When Mn2LiS4 (Fd-3m, cubic) is calculated with AM05, the highest spin magnetic moment among all atomic sites is 2.472 Bohr magnetons.
When SrIrCoAs2 (P3221) is calculated with DFT (PBE), the highest spin magnetic moment among all atomic sites is 0.000 Bohr magnetons.
We ran DFT (PBE) on Cs2MoNaF6 (Fm-3m) and found that its highest spin magnetic moment among all atomic sites is 1.706 Bohr magnetons.
When cubic perovskite neodymium aluminate (Pm-3m, cubic) is calculated with r2SCAN+rVV10, the highest spin magnetic moment among all atomic sites is 2.718 Bohr magnetons.
When silver chromium disulfide (AgCrS2) (R3m, rhombohedral) (under uniaxial strain of -2% in the [0001] direction) is calculated with r2SCAN+rVV10, the highest spin magnetic moment among all atomic sites is 3.045 Bohr magnetons. Experiment gives unstrained AgCrS2 (R3m) an ordered moment of 2.66 μB (for Cr, 1.5 K, neutron powder diffraction).
We ran hybrid DFT (HSE06) on Mn6SSe4Te (P3m1) (on the lattice of Zn6SSe4Te) and found that its highest spin magnetic moment among all atomic sites is 4.497 Bohr magnetons.
When AgNdO2 (I41/amd) is calculated with hybrid DFT (HSE06), the highest spin magnetic moment among all atomic sites is 2.900 Bohr magnetons.
We ran PBE+U on Au4GdGe2 (P42/mmc, tetragonal) and found that its highest spin magnetic moment among all atomic sites is 6.910 Bohr magnetons.